First-principles data

GGA-PBEsol run on SiO2 [C2, #5] finished: atomic volume = 17.4 A^3/atom [expt.: SiO2 (P3121): volume = 12.58 Å³/atom (diffraction)]
HSE06 run on 3R-AgGaO2, -0.8% uniaxial strain along [0001] finished: theoretical band gap = 2.10 eV [expt.: unstrained AgGaO2 (α, R-3m): band gap = 2.4 eV]
HSE06 run on Li7TaO6 [R3, #146] finished: lattice parameter a = 5.517 Å, length of lattice vector c = 14.57 Å, crystal density = 4.222 g/cm3, average nearest-neighbor distance = 1.917 Å, minimum distance from O to its nearest neighbors = 1.857 Å, maximum first-shell O–neighbour separation r_max = 2.065 Å
MACE-MPA-0 (machine-learned potential) run on PdNi2B [Cmcm] finished: enthalpy of formation = -0.24 eV atom⁻¹
LDA run on In3GaS4 [Cm], -1% biaxial strain in the (100) plane finished: theoretical Eg (direct) = 0.913 eV
r²SCAN run on Al4Sb3Se [Cmmm, #65] finished: DOS near EF (about ±0.2 eV) = 0.374 states/eV per atom
LDA (VWN) run on NiCu [Pm-3m, #221] finished: theoretical band gap = 0.00 eV
AM05 run on CaLaAgS2Se [Cmcm, #63], on the lattice of PbLaAgS2Se finished: theoretical Eg (direct) = 1.738 eV
LDA run on HfZrTaSe6 [P3m1, #156] (remark: doubtful: it includes the strain energy of another functional's geometry) finished: enthalpy of formation = -1.13 eV atom⁻¹
HSE06 run on RbIn2TiCl6 [R3, #146], +1.5% biaxial strain in the (0001) plane (remark: doubtful: the cells may be in different spin or electronic states, so their differences needn't come from the stated change) finished: maximum atom-resolved spin moment = 0.887 μB
EAM (force field) run on Co3Pt4Cu5 [P3m1] finished: lowest ω_opt(Γ) (< 0 if imaginary) = 20.02 cm⁻¹
HSEsol run on Ag4Au5Zn [P2/m, #10] finished: DOS near EF (about ±0.2 eV) = 0.238 states/eV per atom
SevenNet-l3i5 (machine-learned potential) run on PdNiSi [P4/nmm, #129] finished: atomic volume = 12.9 A^3/atom
LDA run on Ba3WO6 [Fm-3m, #225], at 15 GPa finished: theoretical Eg (direct) = 2.469 eV
GGA-PBEsol run on Fe8Ag [I4/mmm, #139] finished: total magnetic moment per atom = 2.16 Bohr magnetons per atom
HSE06 run on PbBi2Te2Se2 [P2/m, #10] finished: theoretical band gap = 0.80 eV